Calculated properties

An ultrathin sheet of 3R-Cl$_2$Zr (R3m) (2 layers thick) was studied in PBE+rVV10L, where its electron affinity equals 3.1 eV.
The (11-20) surface of MgZn2S2Se (P3m1) (5.9 Å film) was studied in PW91, where its electron affinity equals 3.2 eV.
Within PBE, the (11-20) surface plane of HPSr$_2$ (P3m1) (6.6 Å thin film) is found to have an electron affinity of 2.1 eV.
A (001) film of MgO (about 10 Å thick) was studied in HSE06, where its electron affinity equals 1.4 eV.
The (11-20) surface plane of LaO$_3$Y (P3m1) (5.7 Å thin film) was studied in PBE, where its electron affinity equals 1.4 eV.
An ultrathin sheet of Bi$_2$InSbTe$_6$ was studied in LAK (remark: doubtful), where its electron affinity equals 4.3 eV.
Within r2SCAN, the (11-20) surface plane of AsBiGaIn (P3m1) (4.3 Å thin film) is found to have an electron affinity of 3.5 eV.
The (001) surface plane of S$_2$Sn (Fd-3m) (5.2 Å thin film) was studied in HSE06@PBE, where its electron affinity equals 4.4 eV. When S2Sn (2H polytype, hexagonal layered, P-3m1) is measured, the electron affinity is 4.16 eV (single crystal, (001) face, 300 K, IPES and XPS secondary electron cut-off).
Within HSE06@PBE, the (010) surface plane of BiISe (Pnma) (6.3 Å thin film) is found to have an electron affinity of 3.9 eV. As measured, BiISe (Pnma) has an electron affinity of 4.1 eV (film, UPS ionisation energy minus the measured optical gap).
The (11-20) surface plane of AlInN$_2$ (P3m1) (6.6 Å thin film) was studied in PBE0@PBE, where its electron affinity equals 3.6 eV.
An ultrathin sheet of P-Cu$_2$S$_4$W (2 layers thick) was studied in r2SCAN+D3(BJ), where its electron affinity equals 4.2 eV.
Within HSE06@PBE, the (010) surface plane of Ge$_2$STe (Cm) (6.0 Å thin film) is found to have an electron affinity of 4.0 eV.
Within PBE, the (100) surface of orthorhombic MgSiN2 (Pna21) (13.3 Å film) is found to have an electron affinity of 2.6 eV.
Within HSE06@PBE, a (11-20)-oriented slab of C$_2$K$_2$Pt (slab thickness of about 10 Å, surface indexed in the ordered cell) is found to have an electron affinity of 1.4 eV.
The (10-10) surface plane of wurtzite AlP (16.8 Å thin film) was studied in HSE06, where its electron affinity equals 3.6 eV.
Within PBE0@PBE, an ultrathin sheet of AsGe$_2$P (Cm) (2 layers thick) (remark: doubtful) is found to have an electron affinity of 3.5 eV.
The (001) surface plane of B1 PbS (9.0 Å thin film) was studied in PBE, where its electron affinity equals 3.5 eV. As measured, PbS (Fm-3m) has an electron affinity of 4.6 eV (300 K).
Within LDA, the (11-20) surface plane of Al$_3$InN$_4$ (P3m1) (6.4 Å thin film) is found to have an electron affinity of 4.2 eV.
Within r2SCAN, a (100)-oriented slab of HfO$_2$ (≈8 Å thick, O → S substitution at the outermost O sites) is found to have an electron affinity of 5.0 eV.
Within HSE06, the (001) surface plane of HfNb$_2$O$_6$ (P4$_2$/mnm) (17.9 Å thin film) (remark: doubtful: the cells may differ in a second way, such as a distortion that only some of them made, so their differences needn't come from the stated change) is found to have an electron affinity of 3.2 eV.
Within PBE, a (001)-oriented slab of NSc (≈9 Å thick, Sc → In substitution at the outermost Sc sites) is found to have an electron affinity of 3.6 eV.
The (110) surface plane of H$_2$KNa (P4/mmm) (15.4 Å thin film) was studied in HSE06, where its electron affinity equals 0.6 eV.
The (001) surface of rock-salt ZnO (Fm-3m) (8.5 Å film) was studied in PBE+D3(BJ), where its electron affinity equals 4.4 eV. In the lab, ZnO (wurtzite, P63mc) shows an electron affinity of 4.57 eV (298 K).
An ultrathin sheet of SeTeW (P6$_3$mc) (2 layers thick) was studied in rVV10 (remark: doubtful), where its electron affinity equals 3.4 eV.
Within PBE, an ultrathin sheet of CdI2-type HfSe$_2$ (1 monolayer) is found to have an electron affinity of 5.0 eV.
Within RPBE, the (11-20) surface plane of As$_2$K$_4$Zn (R-3m) (14.2 Å thin film) is found to have an electron affinity of 2.3 eV.
The (110) surface plane of zinc-blende GeSi (slab thickness 15.7 Å, H-passivated) was studied in PBE, where its electron affinity equals 3.6 eV.
An ultrathin sheet of Bi$_2$Te$_3$ (R-3m) (2 layers thick) was studied in PBE0@PBE, where its electron affinity equals 4.0 eV. In experiments on Bi2Te3 (R-3m), the electron affinity is 5.2 eV.
Within PBE+D4, an ultrathin sheet of GaS (P-6m2) (2 layers thick) is found to have an electron affinity of 3.9 eV.
Within LDA, a sheet of PbSiAs2 (R3m) (1 layer) (remark: doubtful) is found to have an electron affinity of 3.7 eV.
The (110) surface of K2RbCl3 (I4/mmm) (6.3 Å film) was studied in PBEsol, where its electron affinity equals 1.2 eV.
The (11-20) surface plane of Cd$_2$STe$_2$Zn (P3m1) (4.3 Å thin film) was studied in PBEsol, where its electron affinity equals 3.4 eV.